Simulation summary

[r²SCAN+rVV10] copper (Cu) [Fm-3m], (110) surface plane, film thickness 7.5 Å: surface energy = 2.1 J/m2 [measured: Cu (Fm-3m): mean surface energy 1.78 J/m²]
[DFT (PBEsol)] LiBSiO4 [I-4], Zn atom occupying a B lattice site, 1 of 5 replaced: net spin moment of the cell = 1 μB, largest spin moment on one atom = 0.126 μB
[PBE+D3(BJ)] Pt3Se5S [R3]: lattice constant a = 6.476 Å, lattice constant c = 14.39 Å, density = 9.648 g/cm³, mean distance to the nearest neighbour = 2.478 Å, mean spacing of the layers = 4.797 Å
[DFT (PBEsol)] ScInAlN3 [P3m1], neutral Al-on-In antisite, 24-atom host supercell, chemical potentials taken from the elemental phases: formation energy = -2.5 eV
[DFT (PBEsol)] Ni3Ge2 (11-20) surface [P-6m2], film thickness 3.9 Å: mean distance to the nearest neighbour = 2.364 Å, distance between the film's outermost nuclei = 2.251 Å, shortest distance between two atoms = 2.333 Å
[r2SCAN meta-GGA] La2Ni2In [P4/mbm], neutral Ni-on-In antisite, 30-atom host supercell, chemical potentials taken from the elemental phases: formation energy = 1.6 eV
[SevenNet-0+D3(BJ) (machine-learned potential)] WMoS4 [P-6m2], Re atom occupying a Mo lattice site, 1 of 4 replaced: substitution energy = 1.7 eV
[DFT (PBE)] L21 Ni2MnSn (110) surface, film thickness 6.4 Å: density of states within about 0.2 eV of the Fermi level = 0.616 states/eV per atom, spin polarisation near the Fermi level = -15.82 %, largest spin moment on one atom = 3.843 μB
[DFT (PBEsol)] K2PtH4 [I4/mmm]: lattice constant a = 5.669 Å, lattice constant c = 7.658 Å, density = 3.743 g/cm³, mean distance to the nearest neighbour = 1.977 Å, shortest distance between two atoms = 1.650 Å
[WC] chalcopyrite copper gallium disulfide [I-42d]: calculated band gap = 0.8 eV [measured: band gap 2.4 eV (chalcopyrite, 300 K)]
[DFT (PBEsol)] Mg2VBr6 [P-31m]: lattice constant a = 6.549 Å, lattice constant c = 5.926 Å
[DFT (PBEsol)] rhombohedral sodium niobium oxide [R3c]: volume = 12 Å³/atom [measured: volume 11.93 Å³/atom (84 K, diffraction)]
[r2SCAN meta-GGA] tetragonal platinum monoxide (101) surface, film thickness 8.0 Å: surface energy = 1.1 J/m2
[DFT (PBE)] InGaAlAs3 (11-20) surface [P3m1], film thickness 8.2 Å: calculated smallest direct gap = 1.404 eV
[WC] La3Si2N3O4 [Immm], F atom occupying an O lattice site (next to 5 La and 1 Si), with 12.5% fluorine: calculated widest gap near the Fermi level = 0.931 eV, calculated gap between filled and empty levels = 0.000 eV
[r2SCAN meta-GGA] LaYP2O8 [I-4m2], neutral P vacancy (site 2 of 2), 36-atom cell (remark: doubtful): largest spin moment on one atom = 1.177 μB